First-principles data

At the AM05 level, wurtz-stannite copper zinc silicon sulfide shows a cell length a of 7.296 angstrom, a cell parameter along the b axis of 6.366 angstrom and a unit cell dimension c of 6.080 angstrom. Experimentally, it has a = 7.437, b = 6.4, c = 6.139 Å (296 K, diffraction, on the paper's own axes).

At the r2SCAN+rVV10 level, Re3B [Cmcm] shows a cell length a of 2.890 angstrom, a cell parameter along the b axis of 9.327 angstrom and a unit cell dimension c of 7.263 angstrom. Measurements on it find a = 2.89, b = 9.313, c = 7.258 Å (diffraction, on the paper's own axes).

According to r2SCAN0, Pd2Al [Pnma] has a cell length a of 5.437 angstrom, a cell parameter along the b axis of 4.015 angstrom and a unit cell dimension c of 7.773 angstrom.

According to LAK, TmAu3 [Pmmn] has a cell length a of 5.051 angstrom, a cell parameter along the b axis of 6.353 angstrom and a unit cell dimension c of 5.173 angstrom. As measured, it has a = 5.068, b = 6.03, c = 4.93 Å (diffraction, on the paper's own axes).

At the HSE06+D3 level, chalcopyrite CuAlS2 [I-42d] shows a cell length a of 5.263 angstrom and a unit cell dimension c of 10.363 angstrom. Experimentally, CuAlS2 (I-42d) has a = 5.323 Å.

At the DFT-r2SCAN level, Ca3Cr2Si3O12 [Ia-3d] shows a cell length a of 12.002 angstrom. When it is measured, a = 11.999 Å (garnet, 299 K, X-ray diffraction).

According to r2SCAN-L, covellite CuS [P63/mmc] has a cell length a of 3.793 angstrom and a unit cell dimension c of 16.413 angstrom. Experiment gives CuS (P63/mmc) a = 3.792, c = 16.34 Å (covellite, 298 K, X-ray diffraction).

According to optB88-vdW, barium manganese arsenide [I4/mmm] has a cell length a of 4.083 angstrom and a unit cell dimension c of 13.294 angstrom. In experiments on it, a = 4.168, c = 13.468 Å (tetragonal ThCr2Si2-type, 300 K, neutron powder diffraction).

According to BLYP, BaHo2ZnO5 [Pnma] has a cell length a of 12.512 angstrom, a cell parameter along the b axis of 5.793 angstrom and a unit cell dimension c of 7.210 angstrom. Measurements on it find a = 12.342, b = 5.712, c = 7.071 Å (powder X-ray Rietveld refinement, on the paper's own axes).

According to vdW-DF2, chalcopyrite CuInSe2 [I-42d] has a cell length a of 6.056 angstrom and a unit cell dimension c of 12.202 angstrom. When CuInSe2 (I-42d) is measured, a = 5.794, c = 11.554 Å (diffraction).

At the PBE+D3 level, thallium bismuth telluride [R-3m] shows a cell length a of 4.511 angstrom and a unit cell dimension c of 23.332 angstrom. Measurements on it find a = 4.527 Å (X-ray diffraction).

According to r2SCANh, high-temperature Ru2Ge3 has a cell length a of 5.713 angstrom and a unit cell dimension c of 9.238 angstrom. In the lab, it shows a = 5.709 Å (tetragonal Ru2Si3 type, x-ray diffraction).

At the vdW-DF2 level, rock-salt lanthanum monoselenide shows a cell length a of 6.284 angstrom. Experiment gives it a = 6.063 Å (X-ray diffraction).

At the BEEF-vdW level, D022 VNi3 shows a cell length a of 3.547 angstrom and a unit cell dimension c of 7.252 angstrom. In the lab, it shows a = 3.542, c = 7.173 Å (D022).

At the DFT-r2SCAN level, pentatitanium trisilicide [P63/mcm] shows a cell length a of 7.453 angstrom and a unit cell dimension c of 5.126 angstrom. Measurements on Ti5Si3 (P63/mcm) find a = 7.465, c = 5.162 Å (Mn5Si3 type (D8_8), exact alloy composition not known).

According to r2SCAN+rVV10, pyrochlore lanthanum hafnate has a cell length a of 10.745 angstrom. Experiment gives it a = 10.764 Å (pyrochlore, powder, calcined at 1300 °C, synchrotron XRD).

At the DFT-r2SCAN level, monoclinic copper germanium sulfide shows a cell length a of 6.431 angstrom, a cell parameter along the b axis of 11.227 angstrom, a unit cell dimension c of 6.453 angstrom and an angle between the a and c axes of 109.00 degrees. As measured, it has a = 5.3 Å (on the paper's own axes).

According to optB86b-vdW, orthorhombic tin selenide [Pnma] has a cell length a of 11.590 angstrom, a cell parameter along the b axis of 4.187 angstrom and a unit cell dimension c of 4.455 angstrom. As measured, it has a = 11.48, b = 4.15, c = 4.43 Å (orthorhombic Pnma layered, ceramic, 300 K, Pnma setting, XRD, on the paper's own axes).

At the MS2 level, MoB-type tungsten monoboride shows a cell length a of 3.118 angstrom and a unit cell dimension c of 16.829 angstrom. In experiments on it, a = 3.115, c = 16.93 Å (α, MoB type).

According to r2SCAN+rVV10, AlB2-type ZrB2 [P6/mmm] has a cell length a of 3.164 angstrom and a unit cell dimension c of 3.544 angstrom. When ZrB2 (P6/mmm) is measured, a = 3.167, c = 3.531 Å (AlB2-type hexagonal (C32), ceramic, X-ray diffraction).

At the vdW-DF2 level, CeRu4P12 [Im-3] shows a cell length a of 8.334 angstrom. In experiments on it, a = 8.038 Å (X-ray diffraction).

According to B3LYP, zinc-blende CdSe [F-43m] has a cell length a of 6.237 angstrom. When it is measured, a = 6.05 Å (cubic, 300 K).

At the r2SCAN+rVV10 level, Ba2Cu3O4Cl2 [I4/mmm] shows a cell length a of 5.490 angstrom and a unit cell dimension c of 13.805 angstrom. Experimentally, Ba2Cu3O4Cl2 (I4/mmm) has a = 5.517, c = 13.808 Å (diffraction).

At the DFT-HSE06 level, thorium oxytelluride [P4/nmm] (remark: it relaxed far from the starting structure) shows a cell length a of 4.017 angstrom and a unit cell dimension c of 8.938 angstrom. In experiments on ThOTe (P4/nmm), a = 4.128, c = 7.558 Å (diffraction).